Computed values

Formula	Symmetry	Case	Theory	Remark	Result	expt.
NiFe2Ru	P4/mmm	-	MACE-MPA-0 (machine-learned potential)	-	elastic stiffness c11 199.8 GPa; elastic stiffness c12 202.1 GPa; elastic stiffness c13 142.1 GPa; elastic stiffness c33 227.5 GPa; elastic stiffness c44 120.9 GPa	-
NiAs2(111) slab	Fm-3m	10.0-Å-thick slab	PW91	-	N(E) within ~0.2 eV of EF 0.428 states/eV per atom	-
tetragonal zircon BiVO4	I41/amd	(110) surface, 5.2 Å film	r²SCAN	-	E_surf 0.51 J m⁻²	-
GaAl5Sb6	Cm	-	r²SCAN	-	cell length a 7.563 Å; b-axis length 13.10 Å; cell length c 7.563 Å; density 4.396 g/cc; average nearest-neighbour interatomic distance 2.670 Å; β (conventional cell) 109.5 deg	-
NiPd(001) slab	Pmmn	16.2-Å-thick slab	vdW-DF-cx	-	N(E) within ~0.2 eV of EF 1.764 states/eV per atom; spin polarisation near the Fermi level -80.98 %; highest spin magnetic moment among all atomic sites 0.857 μ_B	-
Au	Fm-3m	-	CHGNet 0.3.0 (machine-learned potential)	-	average volume per atom 18.2 Å3/atom	volume = 16.96 Å³/atom (diffraction)
Ga2Al4Se5S	-	two-dimensional crystal	PBE	-	calculated energy gap 2.17 eV	-
4H-Ge(0001) slab	-	H-terminated 20.0 Å slab	rSCAN	-	calculated energy gap 0.23 eV	-
Li9Bi2Sb	Immm	-	r²SCAN	-	density 4.536 g/cc; average nearest-neighbour interatomic distance 2.857 Å; cell length a 4.707 Å; b-axis length 6.635 Å; cell length c 14.12 Å; average distance d_avg from Bi to the 8 nearest atoms 2.896 Å	-
SnHfZrPb3O9	Cm	-	r²SCAN	doubtful: it includes the strain energy of another functional's geometry	formation enthalpy -2.46 eV atom⁻¹	-
AlGaS3(010) slab	Cm	5.4-Å-thick slab	PBEsol	-	average nearest-neighbour interatomic distance 2.243 Å; geometric slab thickness excluding atomic radii 6.359 Å; min. internuclear distance 2.179 Å	-
Al2CTe	R3m	(11-20) surface, 9.1 Å film	HSEsol	-	calculated Eg^dir 1.239 eV	-
SnHf	-	(11-20) thin film, thickness ~8 Å, Rh replacing the outermost Hf atoms	PBEsol	doubtful	minimum distance d_min from a substitution site to any atom in the rest of the slab 2.478 Å	-
GaAl3N4	P3m1	Zn substituting for Ga, 1 in 4	PBEsol	-	substitution energy E_sub 2.51 eV	-
Al3GaIn2Sb5As	Cm	-	r²SCAN	-	formation enthalpy -0.27 eV atom⁻¹	-
Ga2InScO6	R3	-	SevenNet-0 (machine-learned potential)	-	formation enthalpy -2.18 eV atom⁻¹	-
Rb2KCsI2Br2	I-4m2	-	PBEsol+D3(BJ)	-	effective mass of electrons 0.35 m0	-
NiCo2Si6	P-3m1	-	PBEsol	-	N(E) within ~0.4 eV of EF 0.246 states/eV per atom	-
Ti6ZrHfN8	P2/m	-	r2SCAN+rVV10	-	N(E) within ~0.4 eV of EF 0.389 states/eV per atom	-
Zn2CdMgO4	P3m1	neutral vacancy on the O sublattice (V_O) (next to 1 Cd and 3 Zn), supercell size: 32 atoms	HSE06@PBE	-	calculated maximum gap around the Fermi energy 2.523 eV; calculated energy of the lowest unoccupied state relative to the highest occupied state 2.523 eV	-
Ni2YB2C(100) slab	I4/mmm	5.3-Å-thick slab	RPBE	-	N(E) within ~0.2 eV of EF 0.532 states/eV per atom	-
CaSb2(010) slab	P2_1/m	8.6-Å-thick slab	WC	doubtful	E_surf 0.63 J m⁻²	-
C14 SrMg2	P63/mmc	Zr substituting for Sr, 25% Zr	r²SCAN	-	N(E) within ~0.4 eV of EF 0.832 states/eV per atom	-
WSi2	Immm	neutral C in an interstitial position (C_i), (100)-oriented, in-plane biaxial strain of -0.5%, supercell size 27 atoms	PBEsol	-	N(E) within ~0.4 eV of EF 0.160 states/eV per atom	-